Calculated properties

| Compound | Symmetry | Method | Result | lab value |
|---|---|---|---|---|
| Li2TiTe3 | C2/m | HSE06 | calculated electronic band gap 0.54 eV | - |
| Na2NiO2 | Immm | r2SCAN+rVV10 | cell volume per atom 12.0 Å³ per atom | Na2NiO2 (Cmc21): volume = 11.84 Å³/atom (diffraction) |